Q: What does r2SCAN with spin–orbit coupling give for hole transport in Ba3O11Te4 (No. 2) (remark: The holes are so heavy that they may hop rather than move in bands, which the calculation assumes)?
A: The Seebeck coefficient at 600 K (doping 1e+18 per cm³) is 754 μV/K, the Seebeck coefficient at 600 K (doping 1e+19 per cm³) is 556 μV/K, the Seebeck coefficient at 600 K (doping 1e+20 per cm³) is 357 μV/K and the Seebeck coefficient at 600 K (doping 1e+21 per cm³) is 154 μV/K.

Task: estimate the r2SCAN+rVV10 and r2SCAN result for 3R-MoSSe (No. 160).
Answer: elastic constant (C11) 209 GPa, elastic constant (C12) 53.6 GPa, elastic constant (C13) 14.3 GPa, elastic constant (C33) 45.3 GPa, elastic constant (C44) 15.1 GPa and elastic constant (C14) 3.6 GPa

Task: estimate the DFT-r2SCAN result for O6PdPt2Sr (No. 65).
Answer: strongest infrared line 618 cm-1, strongest infrared line's intensity 1509 km/mol, total infrared intensity 4397 km/mol and highest polar longitudinal frequency 668 cm-1

Task: estimate the DFT-r2SCAN result for CaGe2Ir2 (No. 139).
Answer: percent change of axes for 1 percent of volume (a) 0.27 and percent change of axes for 1 percent of volume (c) 0.46

Q: What does r2SCAN+U give for spinel MnFe2O4 (Fd-3m) (at 300 K)?
A: The cubic forces at classical thermal displacements percent of harmonic is 17, the four phonon percent of heat carrying phonons scattering is 5 and the tunnelling percent of conductivity is 3.

Q: What does DFT-r2SCAN give for CaZnO2 (Pnma)?
A: The rms displacement at 298 K (Ca, a) is 0.080 Å, the rms displacement at 298 K (Ca, b) is 0.071 Å, the rms displacement at 298 K (Ca, c) is 0.076 Å, the rms displacement at 298 K (Zn, a) is 0.097 Å, the rms displacement at 298 K (Zn, b) is 0.077 Å and the rms displacement at 298 K (Zn, c) is 0.082 Å.

Q: What does DFT-r2SCAN give for Lu2Mo4O15 (No. 14)?
A: The static dielectric constant is 8.8.

Task: estimate the r2SCAN+rVV10 and r2SCAN result for CdCl3H3O (No. 62).
Answer: electron Frohlich coupling 3.19, electron polaron binding 105 meV, electron polaron mass 0.87 m_e, hole Frohlich coupling 8.49 and mean longitudinal polar phonon 32 meV

Q: What does DFT-r2SCAN give for PdPt4S8 (No. 166) (300 K)?
A: The median speed (heat carriers along the best direction) is 2.0 km/s and the median lifetime (heat carriers along the best direction) is 4.6 ps.

Task: estimate the HSE06 with spin–orbit coupling result for mobile electrons in InLaO6W (No. 163).
Answer: highest power factor over relaxation time (300 K) 4.3 ×10¹⁰ W/(m K² s), highest power factor over relaxation time (600 K) 11 ×10¹⁰ W/(m K² s) and highest power factor over relaxation time (900 K) 16 ×10¹⁰ W/(m K² s)

Task: estimate the r2SCAN+U result for CuMnO8P2 (No. 11) (300 K).
Answer: frequency below which heat is carried in 100 nm grains (50%) 88 cm-1 and frequency below which heat is carried in 100 nm grains (90%) 331 cm-1

Q: What does DFT-r2SCAN give for delafossite CuScO2 (R-3m)?
A: The rms displacement along one axis at 0 K (Cu) is 0.052 Å, the rms displacement along one axis at 0 K (Sc) is 0.043 Å and the rms displacement along one axis at 0 K (O) is 0.053 Å.

Task: estimate the DFT-r2SCAN result for BO3S3Sm3 (No. 2).
Answer: mean phonon frequency (Sm) 120 cm-1, mean phonon frequency (B) 894 cm-1, mean phonon frequency (O) 480 cm-1 and mean phonon frequency (S) 236 cm-1

Task: estimate the DFT-r2SCAN result for Ba2WMoO8 (I-4) (remark: signs depend on the cell's orientation).
Answer: electrons' part of the Pockels coefficient (r63) 0.00 pm/V, electrons' part of the Pockels coefficient (r13) -0.03 pm/V, electrons' part of the Pockels coefficient (r51) -0.03 pm/V and electrons' part of the Pockels coefficient (r41) 0.00 pm/V

Task: estimate the DFT-r2SCAN result for petzite Ag3AuTe2.
Answer: formation energy -0.10 eV/atom

Q: What does DFT-r2SCAN give for GaSe4Y5 (No. 87)?
A: The resistivity at 300 K (a) is 30 μΩ cm and the resistivity at 300 K (c) is 24 μΩ cm.

Q: What does DFT-r2SCAN give for AuInS2 (No. 166) (300 K)?
A: The cubic forces at classical thermal displacements percent of harmonic is 19, the four phonon percent of heat carrying phonons scattering is 9 and the tunnelling percent of conductivity is 1.

Task: estimate the DFT-r2SCAN result for AuGeP (C2).
Answer: highest polar longitudinal frequency 431 cm-1

Q: What does r2SCAN+U give for gammas-FeLi2O4Si?
A: The mean phonon frequency (Li) is 434 cm-1, the mean phonon frequency (Fe) is 197 cm-1, the mean phonon frequency (Si) is 580 cm-1 and the mean phonon frequency (O) is 486 cm-1.

Q: What does r2SCAN+U give for Ca5Mn4O9 (No. 8) (300 K)?
A: The median free path (heat carriers) is 26 nm, the median speed (heat carriers) is 4.1 km/s and the median lifetime (heat carriers) is 5.9 ps.

Task: estimate the DFT-r2SCAN result for K2PbBe2F8 (R-3m).
Answer: volume 13.3 Å³/atom
Measurements on it find a volume of 13.55 Å³/atom (diffraction).

Task: estimate the DFT-r2SCAN result for O3Te (No. 52) (600 K).
Answer: cubic forces at classical thermal displacements percent of harmonic 18, four phonon percent of heat carrying phonons scattering 12 and tunnelling percent of conductivity 4

Task: estimate the DFT-r2SCAN result for InO6RhSr3 (No. 167).
Answer: rms displacement at 298 K (Sr, c) 0.078 Å, rms displacement at 298 K (Sr, perpendicular to c) 0.073 Å, rms displacement at 298 K (In, c) 0.059 Å, rms displacement at 298 K (In, perpendicular to c) 0.070 Å, rms displacement at 298 K (Rh, c) 0.052 Å and rms displacement at 298 K (Rh, perpendicular to c) 0.057 Å

Task: estimate the DFT-r2SCAN result for BaLi2MgO8P2 (No. 147) (600 K).
Answer: lattice thermal conductivity within one 100 nm grain (a) 1.8 W/(m K), lattice thermal conductivity within one 100 nm grain (b) 1.8 W/(m K) and lattice thermal conductivity within one 100 nm grain (c) 1.2 W/(m K)